DFT results

According to HSE06@PBE, rhombohedral ordered Na0.5Li0.5TaO3 [R3] (under biaxial strain of -3% in the (10-10) plane) has a calculated bandgap of 5.20 eV.
As measured, BaO (Fm-3m) has a formation enthalpy of -548 kJ/mol, or -2.84 eV/atom (quoted experimental value). According to PBE, hexagonal barium oxide (BaO) [P63/mmc] has an enthalpy of formation of -2.55 eV/atom.
At the PBE level, orthorhombic lead scandium niobate (Pb2ScNbO6) [Pmm2] shows an enthalpy of formation of -2.26 eV/atom.
At the PBEsol level, orthorhombic TlGaAlP3 [Imm2] (keeping the InGaAlP3 lattice) shows a m_e* of 0.09 m_0.
At the CHGNet 0.3.0 (machine-learned potential) level, a two-dimensional structure of WSeTe (+1% in-plane biaxial strain) shows a lowest zone-center optical phonon frequency (negative if imaginary) of 95.62 1/cm.
At the r²SCAN level, clinopyroxene calcium magnesium metasilicate (under biaxial strain of -1% in the (001) plane) shows a calculated smallest direct gap of 6.034 eV.
At the LDA level, TlLiOS [P4/nmm] (on the lattice of LaLiOS) (remark: doubtful) shows an electronic density of states near the Fermi level (within about 0.2 eV) of 0.134 states/eV per atom.
According to r²SCAN, tetragonal Cr2Tl [I4/mmm] (+1% axial strain in the [001] direction) has a lowest zone-center optical phonon frequency (negative if imaginary) of 121.2 1/cm.